Formula & Space group & Case & Method & Remark & Result & measured \\
\hline
tetragonal NiRh2ZnC & #123 & - & MACE-MPA-0 (machine-learned potential) & - & bulk modulus K 196 GPa & - \\
tetragonal W2YNaO8 & #82 & - & PBEsol & doubtful & m_h* (harmonic average over directions) 2.150 m₀ & - \\
trigonal Sn2SrSe3 & #164 & - & PET-OMAD-S (machine-learned potential) & - & isotropic shear modulus μ (Hill approximation) 25.75 GPa; VRH-averaged elastic modulus E 65.58 GPa; elastic constant C11 80.79 GPa; elastic constant C12 25.53 GPa; elastic constant C13 38.77 GPa; elastic constant C33 66.46 GPa & - \\
Bi2Se3 & P21/m & -4.5% biaxial strain in the (100) plane & SCAN+rVV10 & - & calculated energy band gap 0.85 eV & unstrained Bi2Se3 (R-3m): band gap 0.3 eV (298 K) \\
tetragonal AlAgMg2Ba & #107 & - & PBEsol & - & electrical resistivity at 300 K 42.5 μΩ-cm & - \\
tetragonal Ag2RuZr & #139 & - & SevenNet-l3i5 (machine-learned potential) & - & elastic constant C44 51.79 GPa; isotropic Poisson ratio (VRH) 0.379 & - \\
cubic BiSr3Br3 & #221 & - & PBEsol & - & ε(0) 12.0 & - \\
Ag6Zn & C2/m & - & r2SCAN & without LO-TO splitting & highest optical phonon frequency at Γ 159 cm^-1 & - \\
InAlN2 & P3m1 & +1.5% uniaxial strain along [0001] & PBEsol & - & volume per atom 13.0 Å³ per atom & - \\
orthorhombic In3SbSeS & #63 & - & TM & doubtful: it includes the strain energy of another functional's geometry & enthalpy of mixing ΔH_mix from the I4/mmm end members In3SbSe2 and In3SbS2 0.193 meV atom⁻¹ & - \\
trigonal ordered RbLaS0.5Se1.5 & #156 & - & HSE06 & - & average electron effective mass 0.62 m₀ & - \\
hexagonal Ag2V & #191 & - & v2-sregTM & not the ground state; doubtful & calculated energy band gap 0.00 eV & - \\
monoclinic ordered Hg0.25Zn0.5Cd0.25Te & #6 & - & PBEsol & - & average electron effective mass 0.04 m₀ & - \\
tetragonal Al2GaHf & #139 & - & PBEsol & - & ρ × λ (directional average) 15.11 10⁻¹⁶ Ω m²; basal-plane ρλ 14.36 10⁻¹⁶ Ω m²; ρ × λ parallel to the c axis 16.86 10⁻¹⁶ Ω m²; isotropic Poisson ratio (VRH) 0.202; longitudinal wave speed c_L in a polycrystal 5.520 km s⁻¹; v_t (polycrystal) 3.374 km s⁻¹ & - \\
trigonal mercury telluride & #154 & (11-20)-plane biaxial strain: -2% & PET-OMAD-S (machine-learned potential) & without LO-TO splitting & highest optical phonon frequency at Γ 171 cm^-1 & HgTe (zinc blende, F-43m): highest zone-centre phonon 116 cm⁻¹ (film, 1.5 K, resonant Raman scattering) \\
1T-platinum diselenide & #164 & - & rev-vdW-DF2 & - & electronic density of states near the Fermi level (within about 0.4 eV) 0.284 states/eV per atom & - \\
tetragonal TaBa2S2Se2 & #139 & - & PET-OMat-S (machine-learned potential) & without LO-TO splitting & highest optical phonon frequency at Γ 351 cm^-1 & - \\
orthorhombic In2NaBr3 & #71 & - & EV93 & - & m_h* (harmonic average over directions) 0.621 m₀ & - \\
cubic RuTaAs & #216 & - & PET-OMAD-S (machine-learned potential) & - & longitudinal wave speed c_L in a polycrystal 4.528 km s⁻¹; v_t (polycrystal) 2.122 km s⁻¹; elastic Debye temperature θ_D 275.4 K & - \\
HfGeO4 & P21212 & - & r2SCAN & - & volume per atom 10.7 Å³ per atom & HfGeO4 (I41/a): volume 10.34 Å³/atom (diffraction) \\
Sn3ZnO4 & Amm2 & -3% biaxial strain in the (001) plane & HSE06+D3 & without LO-TO splitting & highest optical phonon frequency at Γ 583 cm^-1 & - \\
tetragonal AlHg2CuS4 & #82 & - & r2SCAN+D4 & - & average electron effective mass 0.11 m₀ & - \\
tetragonal tungsten digermanide & #139 & (001)-plane biaxial strain: +1% & SevenNet-l3i5 (machine-learned potential) & - & volume per atom 15.7 Å³ per atom & - \\
SC16 aluminum arsenide & - & - & r2SCAN & - & mass density 3.998 g cm⁻³; average nearest-neighbor distance 2.409 angstrom; unit-cell edge length a 6.970 angstrom; mean Al-site bond distance (CN = 4) 2.489 angstrom & AlAs (zincblende, F-43m): density 3.76 g/cm³ \\